Calculated properties

PBEsol ΔSCF, scaled to measurement run on Al₄La₄SrLi₁₀SiO₂₀ [#8] finished: estimated energy of the first Ce³⁺ 4f–5d absorption band = 3.22 eV
r²SCAN+rVV10 run on BiScO4 [P2/c] finished: bulk modulus K = 138 GPa
r²SCAN+rVV10 run on MgCdZn2Te4 [I-42m] finished: particle elongation (Gibbs–Wulff construction) = 1, ECS flatness = 1.02, area fraction of the dominant facet family in the Wulff shape = 63 %, average surface energy of the equilibrium crystal shape = 0.42 J/m², formation energy E_f of 5 nm NPs = -0.530 eV atom⁻¹, sphericity of the equilibrium crystal shape = 0.91
HSE06 run on Al2TiO5 [P2/m] finished: computed VBM–CBM gap = 4.10 eV